{"compound": "Ge3Si3N8", "space_group": "Imm2", "method": "PBE0@PBE", "calculated min. direct gap [eV]": 3.967}
{"compound": "BN", "space_group": "Fm-3m", "method": "LDA", "calculated min. direct gap [eV]": 5.824, "expt.": "BN (hexagonal (h-BN), P63/mmc): smallest direct gap = 6.4 eV (film, 300 K, photocurrent spectroscopy)"}
{"compound": "SiGe5N8", "space_group": "Pm", "method": "HSE06", "calculated min. direct gap [eV]": 3.821}
{"compound": "bismuth oxysulphide", "space_group": "I4/mmm", "method": "WC", "calculated min. direct gap [eV]": 1.557}
{"compound": "InGaN2 (indium gallium nitride)", "space_group": "P-4m2", "method": "PBEsol", "calculated min. direct gap [eV]": 0.276, "expt.": "In0.5Ga0.5N (alloy, wurtzite, P63mc): band gap = 1.75 eV (film, 295 K, optical absorption)"}
{"compound": "YLuO3 (yttrium lutetium oxide)", "space_group": "P3m1", "system": "-3% biaxial strain in the (0001) plane", "method": "HSE06@PBE", "calculated min. direct gap [eV]": 5.971}
{"compound": "Cu2S", "space_group": "Pn-3m", "system": "-3% biaxial strain in the (001) plane", "method": "B3PW91", "calculated min. direct gap [eV]": 2.494, "expt.": "Cu2S (γ (chalcocite), P21/c): smallest direct gap = 1.7 eV (film, 300 K, transmission and reflection)"}
{"compound": "sodium metathioantimonite", "space_group": "R-3m", "method": "GW (G0W0 from PBE)", "calculated min. direct gap [eV]": 1.798, "expt.": "NaSbS2 (alloy, Fm-3m): smallest direct gap = 2.0 eV (film, optical absorption)"}